Computed values

We ran r2SCAN0 on GaNTi2 MAX phase and found that its ΔEf is -1.3 eV per atom.
We ran r2SCAN+rVV10 on LiTe3 (space group P-3c1, #165) and found that its ΔEf is -0.4 eV per atom.
When K3NpSc2Se6 (space group C2/m, #12) is calculated with r2SCAN+rVV10, the ΔEf is -1.9 eV per atom.
We ran revTPSS on BSb (space group F-43m) and found that its ΔEf is 0.4 eV per atom.
We ran r2SCAN on Ca5In2N4 (space group Cmce) and found that its ΔEf is -0.8 eV per atom.
We ran r2SCAN on FK2N2 (space group C2/m, #12) and found that its ΔEf is -1.3 eV per atom.
We ran r2SCAN on CLaMgY2 (space group P4/mmm, #123) and found that its ΔEf is -0.2 eV per atom.
We ran r2SCAN+U on Co2FeO4 (space group P4122, #91) and found that its ΔEf is -1.4 eV per atom.
When AgTi2 (space group I4/mmm, #139) is calculated with B3LYP, the ΔEf is 0.0 eV per atom. Experiment gives it a formation enthalpy of -6.901 kJ/mol (powder, direct synthesis calorimetry).
When Ba5Sb2P (space group Pnma) is calculated with r2SCAN+rVV10, the ΔEf is -1.3 eV per atom.
We ran r2SCAN+rVV10 on Ba2ZnGa (space group R3m) and found that its ΔEf is -0.3 eV per atom.
We ran r2SCAN on FeMgY2 (space group P4/mmm, #123) and found that its ΔEf is 0.0 eV per atom.
When Al2CLa6 (space group Fm-3m, #225) is calculated with r2SCAN, the ΔEf is -0.3 eV per atom.
We ran r2SCAN+U on a random mixed crystal of BaCoxMg1−xF4 (x = 0.75) (space group Cc, #9) and found that its ΔEf is -3.5 eV per atom.
When GeNbSe4 (space group P21, #4) is calculated with r2SCAN+rVV10, the ΔEf is -0.6 eV per atom.
When paraelectric ISSb is calculated with revTPSS, the ΔEf is -0.4 eV per atom. In the lab, ISSb (phase not stated) shows a formation enthalpy of -25.4 kcal/mol (vapour pressure measurement).
We ran r2SCAN+rVV10 on NP2PtSr6 (space group P21/c, #14) and found that its ΔEf is -1.0 eV per atom.
When tetragonal RhTi is calculated with r2SCANh, the ΔEf is -0.9 eV per atom. Experimentally, RhTi (phase not stated) has a formation enthalpy of -0.741 eV/atom (calorimetry at 1400 K, high-temperature mixing calorimetry).
We ran r2SCAN+rVV10 on C14H16CoO9 (space group P-1) and found that its ΔEf is -0.5 eV per atom.
When CsCoPuCl6 (space group P21) is calculated with r2SCAN+U+rVV10, the ΔEf is -1.9 eV per atom.
We ran MS2 on Heusler Rh2CuSn (space group Fm-3m) and found that its ΔEf is -0.4 eV per atom.
We ran r2SCAN+rVV10, corrected for spin-orbit coupling on Bi2Rb (space group Fd-3m, #227) and found that its ΔEf is -0.4 eV per atom.
When AsSb (space group R3m, #160) is calculated with vdW-DF2, the ΔEf is 0.0 eV per atom.
We ran r2SCAN0 on D022 VPt3 (space group I4/mmm) and found that its ΔEf is -0.7 eV per atom. Measurements on VPt3 (I4/mmm) find a formation enthalpy of -110 kJ/mol (direct synthesis calorimetry at 1473 K).
We ran HSE06 on monoclinic CuO (space group C2/c, #15) and found that its ΔEf is -0.7 eV per atom. As measured, it has a formation enthalpy of -156 kJ/mol, or -0.808 eV/atom (298 K, NIST-JANAF thermochemical tables).
We ran OFR2 on OsSb2 (space group Pnnm) and found that its ΔEf is 0.0 eV per atom. Experimentally, OsSb2 (Pnnm) has a formation enthalpy of -22.2 kJ/mol (powder, high-temperature direct synthesis calorimetry).
When BiF6Fr2 (space group P-3m1, #164) is calculated with r2SCAN, the ΔEf is -2.6 eV per atom.
When Ba2N (space group C2/m, #12) is calculated with r2SCAN+rVV10, the ΔEf is -0.6 eV per atom.
When SmFeC2 (space group Amm2) is calculated with r2SCAN, the ΔEf is -0.3 eV per atom.
When CMg2Sc2 (space group R-3m, #166) is calculated with r2SCAN, the ΔEf is -0.4 eV per atom.
We ran r2SCAN+U+rVV10 on Br8Cs2Hg2Ni (space group C2/m, #12) and found that its ΔEf is -1.0 eV per atom.
When 413 MAX phase AlN3Ti4 is calculated with r2SCANh, the ΔEf is -1.6 eV per atom.